Computed values

With r2SCAN-L, we obtain for Na16Ba6N in Im-3m a density of states within about 0.4 eV of the Fermi level of 0.796 states/eV per atom.

Calculations on W replacing Ti (W_Ti) in Ruddlesden-Popper distrontium titanate in I4/mmm (substitution level 1/9) with DFT-HSE06 yield a calculated widest gap near the Fermi level of 3.088 eV and a calculated gap between filled and empty levels of 0.599 eV. In the lab, undoped Sr2TiO4 (I4/mmm) shows a band gap of 3.25 eV (powder, photoelectrochemical photocurrent spectrum).

Calculations on Mg7Sn in I4/mmm with DFT-HSE06 (remark: doubtful: it includes the strain energy of another functional's geometry) yield an energy of formation of -0.06 eV/atom.

With DFT-HSE06, we obtain for α-dirubidium telluride a lattice constant a of 9.160 Å, a lattice constant b of 5.576 Å, a lattice constant c of 11.04 Å, a density of 3.517 g/cm³, a mean distance to the nearest neighbour of 3.643 Å and a shortest distance between two atoms of 3.580 Å. When Rb2Te (phase not stated) is measured, the density is 3.62 g/cm³ (pycnometric).